First-principles data

## LaTe3 (Cmcm)
r2SCAN+D3 results
formation energy: -1.3 eV/atom

## monoclinic aluminum molybdate
PBE+U results
formation energy: -2.4 eV/atom

## hexagonal Sc5Ge3 (P6_3/mcm)
AM05 results
formation energy: -0.9 eV/atom

## zinc-blende copper(I) chloride
PBE0 results
formation energy: -0.7 eV/atom
measured: formation enthalpy -136.8 kJ/mol, or -0.7089 eV/atom (298 K)

## FeB-type YNi (Pnma)
vdW-DF2 results
formation energy: -0.6 eV/atom

## orthorhombic BiCu3S3 (P2_12_12_1)
PBE results
formation energy: -0.2 eV/atom
measured: formation enthalpy -209.9 kJ/mol (298 K, EMF)

## BaMnF4 (Cmc21)
LAK results
formation energy: -3.7 eV/atom

## vacancy-ordered double perovskite Cs2SnBr6 (Fm-3m)
HSE06 results
formation energy: -1.4 eV/atom

## orthorhombic indium vanadate (InVO4) (Cmcm)
B3LYP results
formation energy: -2.3 eV/atom

## Gd2O3 (Ia-3)
PBEsol results
formation energy: -3.5 eV/atom
measured: formation enthalpy -433.9 kcal/mol (body-centred cubic, 298.15 K)

## orthorhombic Ba3Gd2P4S16 (Pbcn)
PBE results
formation energy: -1.2 eV/atom

## spinel cobalt(II,III) oxide
PBE+U results
formation energy: -1.3 eV/atom
measured: formation enthalpy -216.3 kcal/mol (spinel, 298 K)

## CdI2-type cobalt(II) iodide
LAK results
formation energy: -0.3 eV/atom
measured: formation enthalpy -88.7 kJ/mol (298 K)

## orthorhombic KV4O10 (Cmcm)
revPBE results
remark: it relaxed far from the starting structure
formation energy: -2.2 eV/atom

## rock-salt strontium telluride (Fm-3m)
r2SCAN+D4 results
formation energy: -2.0 eV/atom

## B2 YMg (Pm-3m)
PBE+D3 results
formation energy: -0.1 eV/atom
measured: formation enthalpy -25.2 kJ/mol (powder)

## orthorhombic GdPd (Cmcm)
PET-OMATPES (a learned potential that was trained on r2SCAN), at its own relaxed structure and not DFT's results
formation energy: -0.9 eV/atom
measured: formation enthalpy -165 kJ/mol (298 K, high temperature calorimetry)

## orthorhombic Cs2HgSn3S8 (P2_12_12_1)
HSE06+D3 results
formation energy: -0.7 eV/atom

## NaCl-type calcium telluride
PBEsol results
formation energy: -1.7 eV/atom
measured: formation enthalpy -272.1 kJ/mol

## rhombohedral lanthanum aluminate
HSEsol results
formation energy: -3.6 eV/atom
measured: formation enthalpy -3588 kJ/mol for La2Al2O6 (298 K)

## K4Ge(P2S6)2 (C2/c)
RPBE results
remark: it relaxed far from the starting structure
formation energy: -0.7 eV/atom

## NaCl-type lithium hydride
SCAN results
formation energy: -0.5 eV/atom
measured: formation enthalpy -21.61 kcal/mol (rock-salt, 298 K)

## CsGeB3O7 (Pna21)
rev-vdW-DF2 results
formation energy: -2.3 eV/atom

## cubic yttrium gallium garnet (Y3Ga5O12) (Ia-3d)
revTPSS results
formation energy: -2.6 eV/atom